Sr2SnZrO6 in I4/m by rigid-ion Morse (force field) (remark: without LO-TO splitting) -> highest phonon wavenumber at q = 0 (without LO–TO splitting) 903 cm^-1
HgMgSeTe in P4/mmm by PBEsol -> crystal density 7.328 g cm⁻³, avg. NN distance r_NN 2.873 angstrom, a-axis lattice constant 4.064 angstrom, unit-cell edge length c 5.921 angstrom, Mg-site bond distance averaged over the first neighbor shell 2.873 angstrom
CoCu in Pmm2 by PBE -> near-Fermi-level density of states (DOS, window half-width ≈ 0.2 eV) 1.066 states/eV per atom, spin polarization near E_F -68.77 %, maximum site-projected spin moment 1.567 μ_B
HfSiN in Cmmm by vdW-DF-cx (remark: doubtful: it includes the strain energy of another functional's geometry) -> heat of formation -0.54 eV/atom
AlAgCu2 in P-3m1 by EAM (force field) -> second-order elastic constant C44 20.19 GPa, Poisson's ratio (Hill) 0.383, longitudinal sound speed in the polycrystalline material 4.205 km/s, transverse sound velocity v_t of the polycrystalline aggregate 1.834 km/s, Debye temperature from elastic constants 252.0 K
CsCl-type CdAu by PBEsol -> crystal density 14.02 g cm⁻³, avg. NN distance r_NN 2.877 angstrom, a-axis lattice constant 3.322 angstrom, ⟨d⟩ from the Cd site to its 8 NNs 2.877 angstrom; vs expt.: a = 3.323 Å (β1 (B2), stable above 60-80 °C); CdAu (trigonal, P31m): density = 14.02 g/cm³ (298 K, X-ray density, X-ray diffraction)
GeSi2O6 in C2 by PET-OMAD-S+D3(BJ) (machine-learned potential) -> volume per atom 12.6 Å³/atom
B2NP in R3m by r²SCAN -> crystal density 3.143 g cm⁻³, avg. NN distance r_NN 1.691 angstrom, a-axis lattice constant 2.908 angstrom, unit-cell edge length c 14.42 angstrom, B-site bond distance averaged over the first neighbor shell 1.709 angstrom
InGaSTe in Pm, +2.4% biaxial strain in the (001) plane, other dimensions held by r²SCAN -> calculated energy band gap 1.09 eV
AlBPSb in R3m by PBEsol+D3(BJ) (remark: without LO-TO splitting) -> highest phonon wavenumber at q = 0 (without LO–TO splitting) 700 cm^-1
YGaAl2N4 in Cm, using the InGaAl2N4 cell parameters by PBEsol -> lowest q = 0 optical phonon frequency ν_opt (minus sign if imaginary) 110.0 cm^-1, average high-frequency dielectric constant 5.818, polarization-averaged long-wavelength refractive index 2.412
V2AsPO8 in I-4, using the Al2AsPO8 cell parameters by PBEsol+U -> magnetic moment 0.33 μB/atom
lithium bismuthate in R-3c, using the LiNbO3 cell parameters by PBEsol -> G_H 69.47 GPa, E_VRH 186.6 GPa, second-order elastic constant C11 313.1 GPa, second-order elastic constant C12 172.2 GPa, second-order elastic constant C13 153.4 GPa
MnFe2PdNi2 in Cm, +2.4% biaxial strain in (001), no Poisson relaxation by PBEsol -> avg. NN distance r_NN 2.492 angstrom, distance from palladium to the closest atom in its first coordination shell 2.557 angstrom, longest Pd bond length in the first coordination shell 2.654 angstrom
Al3B5As8 in Cm by LDA -> crystal density 4.499 g cm⁻³, avg. NN distance r_NN 2.047 angstrom, a-axis lattice constant 12.67 angstrom, lattice parameter b 3.519 angstrom, unit-cell edge length c 12.16 angstrom, conventional-cell β 91.16 deg
pyrite-type magnesium ditelluride in Pa-3 by PBE -> a-axis lattice constant 7.105 angstrom, crystal density 5.175 g cm⁻³, avg. NN distance r_NN 2.851 angstrom, distance from tellurium to the closest atom in its first coordination shell 2.790 angstrom, longest Te bond length in the first coordination shell 2.974 angstrom; vs expt.: a = 7.025 Å (diffraction)